Simulation summary

compound, symmetry, case, functional, atomic volume [Å³ per atom], experimental value
KRhF6, R-3, -, PET-OMat-S (machine-learned potential), 15.9, -
Co₃Ni, Pm-3m, at 8 GPa, CHGNet 0.3.0 (machine-learned potential), 10.3, -
cubic nickel diphosphide, Pa-3, -, DFT-PBEsol, 13.1, NiP2 (C2/c): volume 14.59 Å³/atom (diffraction)
Hf₄Pt₂In₅, P2/m, -1.5% biaxial strain in the (001) plane, DFT-r2SCAN, 20.7, -